PET-OMAD-S (machine-learned potential) gives orthorhombic Li$_2$SiSSe$_2$ in #36 (on the lattice of Li2GeSSe2) a lowest zone-centre optic mode frequency (negative when imaginary) of 51.92 cm-1.

r2SCAN+rVV10 predicts that tetragonal NiPdSn in #139 has a formation energy from the elements of -0.26 eV/atom.

PBEsol predicts that monoclinic Ba₂Cu₂STeSe in Cm has a formation energy from the elements of -1.18 eV/atom.

PBEsol predicts that orthorhombic Nb$_3$CON in #44 has a formation energy from the elements of -1.24 eV/atom.

MACE-MPA-0 (machine-learned potential) predicts that CsAgCl2 in P4/nmm has an atomic volume of 33.6 Å³ per atom. As measured, CsAgCl2 (Cmcm) has a volume of 29.84 Å³/atom (diffraction).

HSEsol predicts that trigonal Sc$_2$AlN$_3$ in #164 has a calculated band gap E$_g$ of 1.31 eV.

PBEsol gives rhombohedral Be$_3$CdSeTe$_3$ in #160 a hole effective mass m$_h$* harmonically averaged over directions of 0.343 m0, a G$_{VRH}$ of 29.83 GPa, a modulus of elasticity (Hill average) of 75.89 GPa, a C$_{11}$ of 93.64 GPa and a C$_{12}$ of 31.63 GPa.

r2SCAN predicts that orthorhombic MoFe$_4$ in #69 (remark: doubtful) has a magnetic moment of 1.86 μ_B/atom.

PET-OMat-S (machine-learned potential) predicts that V3B4 in Immm (+1% uniaxial strain along [100]) has a ΔE vs. the undeformed cell of 1.516 meV atom⁻¹ and an axial stress under uniaxial loading (tensile positive) of 5.679 GPa.

PBEsol gives trigonal MgAu$_2$ZnGa in #156 (remark: without LO-TO splitting) a highest phonon wavenumber at q = 0 (without LO–TO splitting) of 279 cm-1.

LDA gives SrMg2H6 in P-31m (-0.75% biaxial strain in the (11-20) plane) a lowest zone-centre optic mode frequency (negative when imaginary) of -55.83 cm-1.

rVV10 gives HfZr2S2Se2Te2 in Cm (+2.4% biaxial strain in the (001) plane) a calculated band gap E$_g$ of 0.00 eV.

PBEsol predicts that trigonal CdZn$_3$S$_3$Te in #156 (at 0.5 GPa) has a lowest zone-centre optic mode frequency (negative when imaginary) of 36.80 cm-1.

PBEsol gives orthorhombic CsRbSbF$_5$ in #38 (+0.8% biaxial strain in the (100) plane) a ΔE vs. the undeformed cell of 0.186 meV atom⁻¹ and a mean biaxial stress (tension positive) of 0.180 GPa.

PBEsol gives In2At3 in I41/amd a bulk modulus of 22 GPa.

M11-L predicts that hexagonal Ca$_3$GaAsO$_3$ in #194 has an average electron effective mass of 0.30 m0.

LDA (VWN) predicts that tetragonal Au$_5$Cu in #123 has an electronic density of states near the Fermi level (within about 0.2 eV) of 0.276 states/eV per atom.

HSE06+BSE predicts that monoclinic ordered Hf$_{0.5}$Zr$_{0.5}$O$_2$ in #7 (+0.5% biaxial strain in the (001) plane) has an E$_b$^exc of the direct-exciton ground state of 0.604 eV, a lowest bright exciton energy of 5.226 eV and a n at 589 nm including e–h interaction of 2.301.

PBEsol gives SiGe3N4O2 in P1 a static k value of 7.9.

PBEsol gives tetragonal La$_2$Ag in #139 (remark: doubtful) an electronic density of states near the Fermi level (within about 0.2 eV) of 1.099 states/eV per atom.

PBEsol gives tetragonal BaIn$_4$GeSi$_2$ in #123 an atomic volume of 25.3 Å³ per atom.

PBEsol predicts that α-Sr$_2$VO$_4$ in #139 (+1.6% biaxial strain in the (100) plane) (remark: without LO-TO splitting) has a highest phonon wavenumber at q = 0 (without LO–TO splitting) of 587 cm-1. Measurements on unstrained Sr2VO4 (I4/mmm) find a highest zone-centre phonon of 605 cm⁻¹ (polycrystal, 280 K, Lorentz fit to infrared reflectivity).

r2SCAN+SOC gives orthorhombic CsMgCuSe$_2$ in #67 an atomic volume of 29.0 Å³ per atom.

MACE-MPA-0 (machine-learned potential) predicts that ScGaAl2N4 in P3m1 (-1.5% uniaxial strain along [0001]) has a ΔE vs. the undeformed cell of 1.790 meV atom⁻¹ and an axial stress under uniaxial loading (tensile positive) of -3.191 GPa.

AM05 gives cubic ScAgCuIn in #216 a lowest zone-centre optic mode frequency (negative when imaginary) of 114.5 cm-1.

LDA predicts that TiPdAu in I4mm has an atomic volume of 15.2 Å³ per atom.

SevenNet-0 (machine-learned potential) gives rhombohedral Ti$_2$IrAl$_3$ in #166 a formation energy from the elements of -0.69 eV/atom.

HSE06+D3(BJ) gives rhombohedral VSe$_2$ in #160 (at 3 GPa) an atomic volume of 17.8 Å³ per atom.

PBEsol gives orthorhombic BaYAgSTeSe in #36 a bulk modulus of 50 GPa.

HSE06 predicts that Heusler TiRu2Al in Fm-3m (remark: without LO-TO splitting) has a highest phonon wavenumber at q = 0 (without LO–TO splitting) of 332 cm-1.

r2SCAN predicts that trigonal Fe$_5$Ge in #164 has a magnetic moment of 2.15 μ_B/atom.

r2SCAN gives rhombohedral Ba$_2$AgCu in #160 a lattice parameter a of 4.637 Å, a length of lattice vector c of 25.12 Å, a calculated density of 4.749 g/cc, a mean nearest-neighbour distance of 3.042 Å, a distance from barium to the closest atom in its first coordination shell of 3.405 Å and a maximum first-shell bond length around barium of 3.412 Å.